First-principles data

TaNb2VO10 (tantalum niobium vanadium oxide) (space group Amm2, #38) by DFT (PBE) (remark: doubtful: it includes the strain energy of another functional's geometry) → ΔH_f -2.56 eV per atom
AlBNP (space group P-6m2), -1% biaxial strain in the (0001) plane by PET-OMat-S+D3(BJ) (machine-learned potential) → strain energy 5.607 meV/atom, mean in-plane stress σ_∥ (positive = tensile) -6.565 GPa
PbTiCl6 (lead titanium chloride) (space group R3, #146), under biaxial strain of +3% in the (0001) plane by rev-vdW-DF2 → theoretical band gap E_g 2.10 eV
LaAgO2 (lanthanum silver oxide) (space group R-3m, #166), [0001] axis strained uniaxially by +2% by PET-OMAD-S (machine-learned potential) → minimum optical phonon frequency ω_min at the Γ point (imaginary modes negative) 72.41 cm^-1
RuGe (space group Pm-3m) by PET-OMat-S (machine-learned potential) → longitudinal sound velocity v_l (polycrystalline) 5.295 km s⁻¹, transverse sound velocity v_t of the polycrystalline aggregate 2.544 km s⁻¹, Θ_D (elastic) 353.5 K
TiPt2Pd intermetallic (space group P4mm, #99) by DFT (PBE) (remark: doubtful) → mean density of states in a window of roughly ±0.2 eV centred on E_F 1.018 states/eV per atom
Ga2TeSe (space group P3m1), +1.6% biaxial strain in the (0001) plane by r2SCAN+D3(BJ) → atomic volume 28.0 Å^3/atom
Al6P5As (space group P3m1, #156), lattice parameters set to Ga6P5As values by DFT (PBE) → average nearest-neighbour interatomic distance 2.394 angstrom, average nearest-neighbor distance at the 4-coordinate Al site 2.401 angstrom
Sn5C3Ge2 (space group P3m1) by DFT (PBEsol) → mean density of states in a window of roughly ±0.2 eV centred on E_F 0.216 states/eV per atom
HFeSe2 (space group P-1, #2) by PW91 → magnetic moment per atom 0.00 μ_B/atom
SiSSe (space group P3m1, #156) by DFT (LDA) → ΔH_f -0.65 eV per atom
WMo3 intermetallic (space group P2/m, #10), [100] axis strained uniaxially by +4.5% by PET-OMat-S (machine-learned potential) → strain energy 23.70 meV/atom, uniaxial stress σ (positive in tension) 10.15 GPa
GaAlP2 (gallium aluminum phosphide) (space group P3m1, #156), [11-20] axis strained uniaxially by -1.5% by PBE+D3 → reciprocal of the direction-averaged inverse hole effective mass 0.316 m0, strain energy 1.917 meV/atom, uniaxial stress σ (positive in tension) -1.979 GPa
HgCdZnTe3 (mercury cadmium zinc telluride) (space group P3m1, #156) by SevenNet-0+D3(BJ) (machine-learned potential) → ΔH_f -0.28 eV per atom
NaFeAs (sodium iron arsenide) (space group P4/nmm, #129), [001] axis strained uniaxially by -1% by PET-OMat-S (machine-learned potential) → strain energy 0.178 meV/atom, uniaxial stress σ (positive in tension) -0.308 GPa
B2 CsBr, under biaxial strain of +1.2% in the (110) plane by DFT (LDA) (remark: without LO-TO splitting) → top zone-centre optical mode 85 cm^-1; vs experiment: unstrained CsBr (Pm-3m): highest zone-centre phonon 76.39 cm⁻¹ (measured phonon dispersion)
MgLiBi intermetallic (space group P4/nmm, #129) by DFT (r2SCAN) → ΔH_f -0.45 eV per atom
HfTi3C2N2 (space group Pmm2, #25), [010] axis strained uniaxially by +3% by DFT (r2SCAN) → mean density of states in a window of roughly ±0.2 eV centred on E_F 0.278 states/eV per atom
Cr3Pt (space group P63/mmc) by DFT (PBEsol) → atomic volume 12.3 Å^3/atom; vs experiment: Cr3Pt (Pm-3n): volume 13.08 Å³/atom (diffraction)
TiTa2W3 (space group P2/m), +1.2% biaxial strain in the (100) plane by DFT (r2SCAN) → mean density of states in a window of roughly ±0.2 eV centred on E_F 0.915 states/eV per atom, strain energy 5.457 meV/atom, mean in-plane stress σ_∥ (positive = tensile) 4.296 GPa
CuGaS2 (copper gallium sulfide) (space group P3m1, #156), under biaxial strain of -1% in the (0001) plane by DFT (r2SCAN) (remark: doubtful) → mean density of states in a window of roughly ±0.2 eV centred on E_F 0.051 states/eV per atom
ZnSiN2 (space group P2_1/c, #14), under biaxial strain of -1.5% in the (001) plane by DFT (PBE) → a-axis lattice constant 5.293 angstrom, lattice parameter b 6.178 angstrom, lattice parameter c 5.362 angstrom, ρ 4.606 g/cm^3, average nearest-neighbour interatomic distance 1.811 angstrom, minimum first-shell distance around Zn 1.968 angstrom
MgGeO2 (space group P4mm, #99) by rev-vdW-DF2 (remark: without LO-TO splitting) → top zone-centre optical mode 659 cm^-1
In2Ga5P2Sb5 (space group Cm), on the lattice of In2Ga5As2Sb5 by DFT (PBEsol) → average nearest-neighbour interatomic distance 2.563 angstrom, average nearest-neighbor distance at the 4-coordinate P site 2.488 angstrom
InGaAsP (space group I2_12_12_1, #24) by DFT (PBEsol) → a-axis lattice constant 5.746 angstrom, lattice parameter b 5.749 angstrom, lattice parameter c 11.58 angstrom, ρ 5.043 g/cm^3, average nearest-neighbour interatomic distance 2.443 angstrom
MnBr2 (space group C2/m) by rVV10 → atomic volume 26.8 Å^3/atom
zinc blende BeS, [001] axis strained uniaxially by -2% by DFT (r2SCAN) → atomic volume 14.3 Å^3/atom
MoWS2Se2 (space group P-6m2) by vdW-DF → reciprocal of the direction-averaged inverse hole effective mass 0.749 m0
CuS (copper sulfide) (space group Cccm, #66) by DFT (PBEsol) → mean density of states in a window of roughly ±0.2 eV centred on E_F 0.381 states/eV per atom, ⟨v_F⟩ 6.394 10⁵ m/s, structural energy difference relative to the P42/mmc form 0.10 meV/atom
CsGdMo2O8 (cesium gadolinium molybdenum oxide) (space group Pccm, #49) by PBE+U → theoretical band gap on the k-point mesh, which may exceed the true gap (0 if below 0.1 eV) 3.82 eV
Mo4S4Se3Te (space group P3m1, #156) by GFN1-xTB (tight binding) (remark: doubtful: it relaxed to a cell whose proportions differ from the given one's by over 8%) → minimum optical phonon frequency ω_min at the Γ point (imaginary modes negative) 15.11 cm^-1
TaNbC (tantalum niobium carbide) (space group P3m1, #156), [0001] axis strained uniaxially by +3% by DFT (PBE) → average Poisson strain -0.610 %